[DFT (PBEsol)] Ga2SbPAs2 (space group P3m1): volume per atom = 24.5 Å^3/atom
[HSE06+D3] C24H20Si (space group P-421c), +0.5% biaxial strain in the (110) plane: unit cell dimension a = 11.38 angstrom, lattice constant c = 6.810 angstrom, theoretical density = 1.266 g cm⁻³, nearest-neighbor distance averaged over all atoms = 1.129 angstrom, shortest H–neighbor distance in the first coordination shell = 1.083 angstrom, distance from H to its farthest first-shell neighbor = 1.085 angstrom [experiment: unstrained C24H20Si (P-421c): a = 11.448, c = 7.064 Å (293 K, diffraction)]
[HSE06 hybrid DFT] Au3InSbBi (space group P21/m): calculated VBM–CBM gap = 0.00 eV
[r2SCAN meta-GGA] Y3Co3Ge (space group Cmcm): elastic-constant Debye temperature TD = 271.3 K
[HLE17] CuAlSe2 (space group P42/m): calculated smallest direct gap = 3.668 eV [experiment: CuAlSe2 (chalcopyrite, I-42d): band gap 2.67 eV]
[DFT (PBEsol)] Ba2LaNbO6 (space group C2/m), under uniaxial strain of +1.5% in the [010] direction: volume per atom = 15.9 Å^3/atom [experiment: unstrained Ba2LaNbO6 (C2/m): volume 15.61 Å³/atom (300 K, diffraction)]
[GFN1-xTB (tight binding)] HfTi3Se8 (space group C2/m) (remark: doubtful: it relaxed to a cell whose proportions differ from the given one's by over 8%): volume per atom = 20.4 Å^3/atom
[r2SCAN meta-GGA] Ba2Au6SiGe (space group P4mm), at 8 GPa (remark: doubtful: the k-mesh, or the interpolation on it, may be too coarse): N(E) within ~0.2 eV of EF = 0.402 states/eV per atom
[mTASK] C4H12CuN2O4 (space group P21/c), P = 1 GPa (remark: doubtful: the run may have ended in a false, metastable or unconverged electronic or spin state): net magnetization = 0.04 μ_B/atom
[HSE06 hybrid DFT] In3Ag2Co2Sb3 (space group P3m1): N(E) within ~0.2 eV of EF = 0.371 states/eV per atom
[HSE06 hybrid DFT] beta-CsPbBr3, under uniaxial strain of -3% in the [100] direction: calculated VBM–CBM gap = 2.49 eV
[DFT (PBEsol)] Pb2AlNbO6 (space group Fm-3m): lowest optical phonon frequency at Γ (imaginary shown as negative) = 18.14 cm^-1